Calculated properties

Measurements on Ba5Nb4O15 (P-3m1) find a volume of 14.28 Å³/atom (298 K, diffraction). hexagonal perovskite Ba5Nb4O15 was studied in B3LYP, where its volume equals 14.8 Å³ per atom.

Experimentally, NiTiO3 (R-3) has a volume of 10.08 Å³/atom (diffraction). Within r2SCAN+D3, ilmenite NiTiO3 [R-3, rhombohedral] is found to have a volume of 9.9 Å³ per atom.

When InTaO4 (P2/c) is measured, the volume is 11.98 Å³/atom (diffraction). Within PBE0, wolframite InTaO4 [P2/c, monoclinic] is found to have a volume of 12.1 Å³ per atom.

Experiment gives TmPt3 (Pm-3m) a volume of 16.48 Å³/atom (diffraction). TmPt3 [Pm-3m, cubic] was studied in vdW-DF2, where its volume equals 18.9 Å³ per atom.

B20 RuGe [P2_13, cubic] was studied in HSEsol, where its volume equals 13.8 Å³ per atom.

In experiments on ZnSeO3 (Pbca), the volume is 13.40 Å³/atom (diffraction). Within B3LYP, ZnSeO3 [Pbca, orthorhombic] is found to have a volume of 14.8 Å³ per atom.

Experimentally, CsErZnSe3 (Cmcm) has a volume of 29.45 Å³/atom (153 K, diffraction). Within rev-vdW-DF2, CsErZnSe3 [Cmcm, orthorhombic] is found to have a volume of 29.2 Å³ per atom.

As measured, Os2Si3 (Pbcn) has a volume of 13.74 Å³/atom (diffraction). Os2Si3 [Pbcn, orthorhombic] was studied in r2SCAN meta-GGA, where its volume equals 14.0 Å³ per atom.

In experiments on Eu3In2P4 (Pnnm), the volume is 25.59 Å³/atom (90 K, diffraction). Within r2SCAN+D3, Eu3In2P4 [Pnnm, orthorhombic] is found to have a volume of 24.7 Å³ per atom.

Experiment gives Cs2NaFeCl6 (Fm-3m) a volume of 27.64 Å³/atom (300 K, diffraction). double perovskite Cs2NaFeCl6 [Fm-3m, cubic] was studied in B3LYP, where its volume equals 29.8 Å³ per atom.

When VOCl (Pmmn) is measured, the volume is 16.44 Å³/atom (diffraction). Within vdW-DF-cx, VOCl [Pmmn, orthorhombic] is found to have a volume of 15.5 Å³ per atom.

In the lab, LiGaO2 (Pna21) shows a volume of 10.75 Å³/atom (diffraction). LiGaO2 [Pna2_1, orthorhombic] was studied in r2SCAN meta-GGA, where its volume equals 10.8 Å³ per atom.

Experiment gives Ni2P (P-62m) a volume of 11.17 Å³/atom (diffraction). Ni2P [P-62m] was studied in revTPSS, where its volume equals 10.7 Å³ per atom.

In the lab, TlCl (Pm-3m) shows a volume of 29.68 Å³/atom (diffraction). Within optB88-vdW, TlCl [Pm-3m, cubic] is found to have a volume of 28.3 Å³ per atom.

Measurements on CoCr2O4 (Fd-3m) find a volume of 10.34 Å³/atom (diffraction). spinel CoCr2O4 was studied in LAK, where its volume equals 10.6 Å³ per atom.

Experiment gives PbO (P4/nmm) a volume of 19.64 Å³/atom (diffraction). Within r2SCANh, PbO [P4/nmm, tetragonal] is found to have a volume of 21.2 Å³ per atom.

Experiment gives Dy2S3 (Pnma) a volume of 21.40 Å³/atom (diffraction). Dy2S3 [Pnma, orthorhombic] was studied in r2SCAN+D4, where its volume equals 21.2 Å³ per atom.

Experiment gives IrS2 (Pnma) a volume of 16.54 Å³/atom (diffraction). Within BLYP, IrS2 [Pnma] is found to have a volume of 18.2 Å³ per atom.

CuAlTe2 [I-42d] was studied in OFR2, where its volume equals 26.8 Å³ per atom.

Experimentally, AgBiP2S6 (P-1) has a volume of 21.67 Å³/atom (293 K, diffraction). Within HSE06+D3, AgBiP2S6 [P-1, triclinic] is found to have a volume of 20.7 Å³ per atom.

As measured, Na2CdGe2S6 (Cc) has a volume of 23.93 Å³/atom (293 K, diffraction). Na2CdGe2S6 [Cc, monoclinic] was studied in vdW-DF-cx, where its volume equals 24.0 Å³ per atom.

In experiments on BP (F-43m), the volume is 11.68 Å³/atom (diffraction). Within PBE+D3, c-BP is found to have a volume of 11.4 Å³ per atom.

In experiments on ZrRu (Pm-3m), the volume is 17.21 Å³/atom (diffraction). Within GGA-PBE, CsCl-type ZrRu is found to have a volume of 17.5 Å³ per atom.

Experimentally, AlH3 (Pnnm) has a volume of 9.52 Å³/atom (293 K, diffraction). α-AlH3 was studied in vdW-DF3-opt2, where its volume equals 8.3 Å³ per atom.